Computed values

crystal; symmetry; case; functional; remark; result; observed
orthorhombic Co6Mg3Al2Si; Immm, orthorhombic; at 1.5 GPa; hybrid DFT (HSE06); -; DOS within ~0.4 eV of EF 0.204 states/eV per atom; -
triclinic Zr8OsRu; P-1, triclinic; -0.8% uniaxial strain along [001]; hybrid DFT (HSE06); -; atomic volume 20.7 Å³ per atom; -
SrHfO3; Cmcm; -; DFT (PBEsol); -; atomic volume 20.6 Å³ per atom; -
orthorhombic CO; Pnma, orthorhombic; at 1 GPa; HSE06+D3; doubtful; hole effective mass mh* harmonically averaged over directions 4.147 m_0; -
CdI3; C2; +0.8% biaxial strain in the (100) plane; PET-MAD-S 1.6 (machine-learned potential); -; atomic volume 45.4 Å³ per atom; -
monoclinic LiLa2RuO6; C2/m, monoclinic; -2.4% biaxial strain in the (001) plane; HLE16; -; maximum site-projected spin moment 2.042 Bohr magnetons; unstrained LiLa2RuO6 (P21/c): ordered moment = 2.2 μB (powder, for Ru, neutron diffraction)
rhombohedral SmInTe2; R-3m, rhombohedral; -; PBEsol+SOC; -; magnetization M 1.37 μB per atom; -
RbVN2; Fd-3m; -; HSE03; -; calculated VBM–CBM gap 1.10 eV; -
orthorhombic ordered Ta0.625Nb0.375N; Amm2, orthorhombic; -; DFT (r2SCAN); -; "unit-cell parameter a 5.611 angstrom; length of lattice vector b 5.913 angstrom; c-axis lattice parameter 10.24 angstrom; ρ 12.66 g/cc; ⟨dNN⟩ 2.202 angstrom"; -
trigonal GeF2O3S2; P3_121, trigonal; -; rev-vdW-DF2; -; hole effective mass mh* harmonically averaged over directions 1.271 m_0; -
tetragonal Hf2OsPdP2; P-4m2, tetragonal; -; DFT (LDA); -; ΔHf -0.72 eV/atom; -
tetragonal TiNi2Al; P4/mmm, tetragonal; -; PET-OMat-S (machine-learned potential); -; frequency of the lowest Γ-point optical mode (negative values denote imaginary frequencies) 142.3 cm-1; -